Computed values

Pb2SbVO6 (Pmm2); DFT-PBEsol; V/N: 13.2 Å^3/atom
ScSnSe2I (I-4m2, tetragonal); DFT (LDA); V/N: 31.9 Å^3/atom
Pb2LaVO6 (Pmm2, orthorhombic); MACE-MPA-0 (machine-learned potential); V/N: 17.5 Å^3/atom
Ga3P2Sb (P3m1, trigonal); MACE-MPA-0 (machine-learned potential); V/N: 23.6 Å^3/atom
MoP (P-6m2), -2% biaxial strain in the (10-10) plane; DFT-r2SCAN; V/N: 14.1 Å^3/atom; vs experiment: unstrained MoP (P-6m2): volume 14.35 Å³/atom (diffraction)
Cd2InP (Cmcm, orthorhombic); MACE-MPA-0 (machine-learned potential); V/N: 26.0 Å^3/atom
HfPt6Si6 (P6/mmm, hexagonal); TPSS; V/N: 15.5 Å^3/atom
Sc2FeO3S (P-6m2, hexagonal), AFM, alternating (10-10) planes; DFT-PBEsol; V/N: 13.9 Å^3/atom